At the WC level, a sheet of PbSnBr4 in C2/m (1 layer) shows a valence band maximum below the vacuum level of 6.59 eV. According to PBE, ordered K2AgAs0.5P0.5 in Amm2, orthorhombic (remark: doubtful) has an average electronic part of the relative permittivity of 6.684 and a directionally averaged long-wavelength refractive index of 2.585. According to MACE-MPA-0 (machine-learned potential), ZnCdTi3O8 in R3m, rhombohedral has a heat of formation of -2.56 eV/atom. At the PW91 level, ordered In0.5Al0.5GaS3 (010) in Cm, monoclinic (7.4 Å slab) shows a theoretical minimum direct band gap of 0.683 eV. At the PBE level, WSiO4 (110) in I4_1md, tetragonal (6.5 Å slab) shows an electron affinity of 4.41 eV. At the EAM (force field) level, Fe2CoNi in Cmcm, orthorhombic (remark: doubtful: it relaxed to a cell whose proportions differ from the given one's by over 8%) shows a shear modulus (VRH average) of 54.55 GPa, an E_Hill of 146.7 GPa, a Poisson's ratio (Voigt–Reuss–Hill average) of 0.345, an isotropic aggregate VP of 5.261 km s⁻¹, a transverse acoustic velocity vT in polycrystalline form of 2.562 km s⁻¹ and a Debye temperature from elastic constants of 380.1 K. According to PET-OMAD-S (machine-learned potential), PdAuSn8 in C222 has a shear modulus (VRH average) of 11.62 GPa, an E_Hill of 32.77 GPa, a Poisson's ratio (Voigt–Reuss–Hill average) of 0.410, an isotropic aggregate VP of 2.977 km s⁻¹, a transverse acoustic velocity vT in polycrystalline form of 1.161 km s⁻¹ and a Debye temperature from elastic constants of 135.6 K. At the PBE level, antimony replacing sulfur (SbS) in MgPbSSe in R3m, rhombohedral (1 in every 7 substituted) shows a ΔE_sub of 2.33 eV. According to PBE, FeB-type HfSi in Pnma has a heat of formation of -0.82 eV/atom. In the lab, it shows a formation enthalpy of -142 kJ/mol (298 K). At the PBE level, w-BN (11-20) (10.2 Å slab) shows a mean distance to the closest neighbouring atom of 1.516 Å, a film thickness t from the outermost nuclear positions of 8.855 Å and a min. internuclear distance of 1.418 Å. According to MACE-MPA-0 (machine-learned potential), ordered InAs0.5P0.5 (11-20) in P3m1, trigonal (6.3 Å slab) has a surface energy γ of 0.47 J/m2. According to PBE, InSn (010) in Cmme, orthorhombic (4.6 Å slab) has a workfunction of 4.03 eV. According to r2SCAN+rVV10, PbSn4Se5 (100) in I4/mmm, tetragonal (4.2 Å slab) (remark: doubtful: it includes the strain energy of another functional's geometry) has a surface energy γ of 0.29 J/m2. According to HSE06, ordered Hf0.5Ti0.5O2 (001) in P2/c, monoclinic (5.1 Å slab) has a theoretical bandgap of 4.52 eV. In experiments on Hf0.5Ti0.5O2 (orthorhombic, Pbcn), the optical gap is 3.42 eV (film, annealed, indirect allowed transition, XPS Hf:Ti 0.38:0.62, optical absorption). According to PBEsol, a neutral niobium vacancy (VNb) in ordered Ta0.5Nb0.5Co2 in F-43m, cubic (24-site supercell, all Δμ = 0 relative to the elemental phases) has an E_f of 2.75 eV. According to LDA, CsI3 (001) in Pnma, orthorhombic (10.1 Å slab) has a theoretical minimum direct band gap of 1.880 eV. Experiment gives bulk CsI3 (Pnma) a band gap of 1.79 eV (single crystal).